DFT results

- WAsS₂ (P3): r2SCAN+rVV10 volume 20.9 Å³/atom
- SrB2O4 (P21/c): r2SCAN volume 10.1 Å³/atom; vs experimental value: SrB2O4 (Pbcn): volume = 12.26 Å³/atom (293 K, diffraction)
- Na₄NiO₃ (C2/m): r2SCAN+U volume 14.0 Å³/atom
- HgZnSe₂ (P4₁22): r2SCAN volume 27.6 Å³/atom
- Na₂BaCd₄ (I4/mmm): r2SCAN volume 27.7 Å³/atom
- TiPtSi (F-43m): r2SCAN volume 16.8 Å³/atom
- NpB₄ (P4/mbm): r2SCAN volume 10.3 Å³/atom
- Sr₂RhMoO₆ (I4/m): r2SCAN+U volume 12.3 Å³/atom